As measured, Mo2S3Se (alloy, P63/mmc) has an optical gap of 1.79 eV (1 layer, photoluminescence). rVV10 predicts that As at the S position (site 3 of 3) in Mo$_2$S$_3$Se (#31) (1 in 12) has a calculated largest energy gap near the Fermi level of 0.463 eV and a calculated energy gap between occupied and unoccupied states of 0.000 eV.
DFT-HSE06 predicts that a neutral missing Sc atom (site 3 of 3) in Sc$_3$GaAlN$_5$ (#8) (30-atom cell) has a calculated largest energy gap near the Fermi level of 1.299 eV, a calculated energy gap between occupied and unoccupied states of 0.000 eV and a maximum spin magnetic moment on a single atom of 0.635 μ_B.
DFT (LDA) predicts that Ga at the Zn position in ScZnInO$_4$ (#160) (1 in 4) has a calculated largest energy gap near the Fermi level of 1.772 eV and a calculated energy gap between occupied and unoccupied states of 0.000 eV.
HSE06@PBE predicts that a neutral missing O atom (site 2 of 4) in Y$_2$TaNbO$_8$ (#5) (24-atom cell) has a calculated largest energy gap near the Fermi level of 3.342 eV and a calculated energy gap between occupied and unoccupied states of 2.025 eV.
HSE06@PBE gives a neutral S interstitial in Mg2SSe (P-4m2) (32-atom cell) a calculated largest energy gap near the Fermi level of 3.356 eV and a calculated energy gap between occupied and unoccupied states of 3.356 eV.
SCAN gives CuAlSSe (R3m) a calculated largest energy gap near the Fermi level of 0.495 eV and a calculated energy gap between occupied and unoccupied states of 0.495 eV.
Experimentally, SiO2 (quartz, P3121) has a band gap of 9.3 eV (single crystal, 298 K, indirect). HSE06@PBE gives SiO$_2$ (#70) a calculated largest energy gap near the Fermi level of 7.614 eV and a calculated energy gap between occupied and unoccupied states of 7.614 eV.
DFT-PBEsol predicts that neutral S on the Pb site (next to 6 Te) in Pb$_4$SnS$_2$Te$_3$ (#12) (30-atom cell) has a calculated largest energy gap near the Fermi level of 0.273 eV and a calculated energy gap between occupied and unoccupied states of 0.273 eV.
DFT (LDA) predicts that MgCdZn2S4 (P3m1) has a calculated largest energy gap near the Fermi level of 1.704 eV and a calculated energy gap between occupied and unoccupied states of 1.704 eV.
DFT-PBEsol gives InGa$_3$PAs$_3$ (#6) a calculated largest energy gap near the Fermi level of 0.323 eV and a calculated energy gap between occupied and unoccupied states of 0.323 eV.
DFT-r2SCAN predicts that Sb at the Te position (site 4 of 4) in a sheet of Ga$_3$Te$_2$Se (25% Sb) has a calculated largest energy gap near the Fermi level of 1.136 eV and a calculated energy gap between occupied and unoccupied states of 0.000 eV.
HSE06@PBE predicts that a neutral missing Se atom (site 2 of 3) in Mo$_2$SSe$_3$ (#156) (24-atom cell) has a calculated largest energy gap near the Fermi level of 0.746 eV and a calculated energy gap between occupied and unoccupied states of 0.746 eV.
DFT-PBE gives Pb$_{15}$SbS$_{16}$ (#160) a calculated largest energy gap near the Fermi level of 0.240 eV and a calculated energy gap between occupied and unoccupied states of 0.000 eV.
HSE03 gives a neutral missing O atom in scheelite-type PbMoO$_4$ (24-atom cell) a calculated largest energy gap near the Fermi level of 1.444 eV, a calculated energy gap between occupied and unoccupied states of 1.218 eV, a total magnetization of the cell of 2 μ_B and a maximum spin magnetic moment on a single atom of 0.744 μ_B.
DFT-r2SCAN gives a neutral missing In atom (site 2 of 2) in ScIn$_2$AlO$_6$ (#146) (40-atom cell) a calculated largest energy gap near the Fermi level of 2.973 eV and a calculated energy gap between occupied and unoccupied states of 0.000 eV.
AM05 predicts that neutral Al on the In site in InAlPAs (#156) (36-atom cell) has a calculated largest energy gap near the Fermi level of 0.972 eV and a calculated energy gap between occupied and unoccupied states of 0.972 eV.
r2SCAN+D3(BJ) gives YSc$_2$In$_2$N$_5$ (#160) a calculated largest energy gap near the Fermi level of 1.591 eV and a calculated energy gap between occupied and unoccupied states of 1.591 eV.
In experiments on CdO (Fm-3m), the band gap is 0.8 eV. DFT-HSE06 predicts that CdO (#136) has a calculated largest energy gap near the Fermi level of 1.120 eV and a calculated energy gap between occupied and unoccupied states of 1.120 eV.
PW91 predicts that a neutral missing Hf atom in Pb$_2$HfTiO$_6$ (#99) (40-atom cell) has a calculated largest energy gap near the Fermi level of 1.425 eV and a calculated energy gap between occupied and unoccupied states of 0.795 eV.
DFT-PBEsol predicts that a neutral missing Hf atom in HfZrO$_4$ (#7) (24-atom cell) (remark: doubtful: the moment doesn't fit the electron count, so bands are partly filled on this k-mesh) has a calculated largest energy gap near the Fermi level of 3.670 eV and a calculated energy gap between occupied and unoccupied states of 0.000 eV.
HSE06@PBE gives N at the O position (3-fold site) in Zr$_2$HfGeO$_8$ (#82) (1 in 16) (remark: doubtful) a calculated largest energy gap near the Fermi level of 2.765 eV.
Measurements on undoped MgGeO3 (Pbca) find an optical gap of 5.68 eV (polycrystal, 295 K, diffuse reflectance). DFT-PBEsol gives a neutral O vacancy (next to 1 Ge and 2 Mg) in MgGeO3 (C2/m) (30-atom cell) a calculated largest energy gap near the Fermi level of 2.824 eV and a calculated energy gap between occupied and unoccupied states of 2.824 eV.
In the lab, undoped SiC (2H, P63mc) shows a band gap of 3.3 eV (indirect). DFT-HSE06 gives a neutral C interstitial in 2H-SiC (36-atom cell) (remark: doubtful) a calculated largest energy gap near the Fermi level of 0.902 eV.
In experiments on MgZn3O4 (alloy, P63mc), the band gap is 3.83 eV (film, optical absorption). DFT-PBEsol gives Mn at the Zn position (site 1 of 3) in MgZn$_3$O$_4$ (#8) (under -2.4% of biaxial strain in the (11-20) plane, 1 in 12) a calculated largest energy gap near the Fermi level of 0.342 eV and a calculated energy gap between occupied and unoccupied states of 0.000 eV.
HSE06@PBE gives neutral S on the W site in a sheet of WSSe (36-atom cell) a calculated largest energy gap near the Fermi level of 0.796 eV and a calculated energy gap between occupied and unoccupied states of 0.796 eV.
DFT-PBE predicts that SrCeO$_3$ (#156) (under -1.5% of biaxial strain in the (0001) plane (on the ordered crystal's own axes)) has a calculated largest energy gap near the Fermi level of 1.962 eV and a calculated energy gap between occupied and unoccupied states of 1.962 eV.
HSE06@PBE predicts that neutral Ga on the In site (site 1 of 2) in In$_2$AlGaO$_6$ (#146) (40-atom cell) has a calculated largest energy gap near the Fermi level of 3.294 eV and a calculated energy gap between occupied and unoccupied states of 3.294 eV.
HSEsol gives BaAuInAs2 (P3m1) a calculated largest energy gap near the Fermi level of 0.206 eV and a calculated energy gap between occupied and unoccupied states of 0.206 eV.
vdW-DF gives LaYNb$_2$O$_8$ (#5) a calculated largest energy gap near the Fermi level of 3.565 eV and a calculated energy gap between occupied and unoccupied states of 3.565 eV.
PBE+D4 predicts that a neutral As interstitial in Al2AsSb (P3m1) (36-atom cell) has a calculated largest energy gap near the Fermi level of 0.296 eV and a calculated energy gap between occupied and unoccupied states of 0.000 eV.
HSE06@PBE gives S substituting for N (site 5 of 8) in GeSi2N4 (Pm) (1 in 16) a calculated largest energy gap near the Fermi level of 2.145 eV, a calculated energy gap between occupied and unoccupied states of 1.351 eV, a total magnetization of the cell of 1 μ_B and a maximum spin magnetic moment on a single atom of 0.070 μ_B.
PBE0 gives Cd at the Ga position (next to 1 In and 3 Se) in In$_2$Ga$_2$Se$_3$Te (#156) (1 in 8) a calculated largest energy gap near the Fermi level of 0.724 eV and a calculated energy gap between occupied and unoccupied states of 0.000 eV.